First-principles data

Crystal & Space group & Case & Functional & Remark & Result & experimental value \\
\hline
BaSeS & Cc & - & DFT (r2SCAN) & - & theoretical smallest direct gap 1.539 eV & - \\
FeB-type MnB & - & (001) in-plane biaxial strain of +3% & DFT-PBEsol & - & mean atomic volume 8.4 Å³ per atom & unstrained MnB (Pnma): volume 8.58 Å³/atom (diffraction) \\
In8SeSTe6 & Cmm2, No. 35 & - & PET-OMat-S (machine-learned potential) & - & mean atomic volume 32.5 Å³ per atom & - \\
Na3F2Cl & C2/c & - & DFT-PBE & doubtful: it includes the strain energy of another functional's geometry & formation energy per atom -2.35 eV/atom & - \\
Li$_{3}$Ag$_{3}$PAs & P3m1, no. 156 & +1% strain applied along the [0001] axis & DFT-PBEsol & - & mean atomic volume 16.4 Å³ per atom & - \\
CaH$_{12}$O$_{6}$Br$_{2}$ & P321, no. 150 & -0.5% strain applied along the [0001] axis & vdW-DF-cx & - & mean atomic volume 10.2 Å³ per atom & unstrained CaH12O6Br2 (P321): volume 11.04 Å³/atom (diffraction) \\
La$_{2}$RuCuSb$_{4}$ & P-4m2, no. 115 & (100) in-plane biaxial strain of -1% & DFT-PBE & - & cell length c 10.14 Å; mass per unit volume 7.646 g cm⁻³; avg. NN distance r$_{NN}$ 2.943 Å; shortest Sb–neighbor distance in the first coordination shell 2.641 Å; largest Sb–ligand distance in the first coordination shell 3.408 Å; out-of-plane strain normal to (100) 1.009 % & - \\
KLiTa$_{2}$O$_{6}$ & R32, no. 155 & under 4 GPa & DFT (r2SCAN) & - & mean atomic volume 11.7 Å³ per atom & - \\
CrFeBi$_{2}$ & P-3m1, no. 164 & - & DFT (LDA) & doubtful: it includes the strain energy of another functional's geometry & formation energy per atom 0.74 eV/atom & - \\
ZnSnN$_{2}$ & F-43m, no. 216 & - & DFT-PBE & - & mean atomic volume 14.1 Å³ per atom & - \\
ZrTiSe4 & P21/m & - & DFT-PBEsol & - & mass per unit volume 5.940 g cm⁻³; avg. NN distance r$_{NN}$ 2.605 Å; lattice constant a 6.779 Å; b-axis lattice constant 3.787 Å; cell length c 10.44 Å; interaxial angle β in the conventional cell 108.3 degrees & - \\
MgGeNAs & P3m1, no. 156 & - & DFT-PBEsol & - & hole effective mass (harmonic mean over directions) 0.184 m0; arithmetic mean of the Voigt and Reuss shear moduli 34.08 GPa; Hill Young's modulus E$_{H}$ 88.12 GPa; elastic stiffness constant C$_{11}$ 156.8 GPa; elastic stiffness constant C$_{12}$ 47.07 GPa & - \\